| compound | space group | system | functional | calculated lowest direct bandgap [eV] | experiment |
|---|---|---|---|---|---|
| C₈H₁₂N₄ | P1̄ | at 2 GPa | r2SCAN-L | 3.110 | - |
| HgZn₅S₅Se | P3m1 | -2.4% uniaxial strain along [0001] | DFT-PBEsol | 1.083 | - |
| Tl₂Te | P3̄m1 | +4.5% biaxial strain in the (0001) plane, other dimensions held | WC | 0.626 | - |
| ordered GaTe₀.₅Se₀.₅ | P3m1 | - | DFT (LDA) | 0.232 | GaTe0.5Se0.5 (alloy, monoclinic, C2/m): band gap = 1.8 eV (nanostructure, photoluminescence) |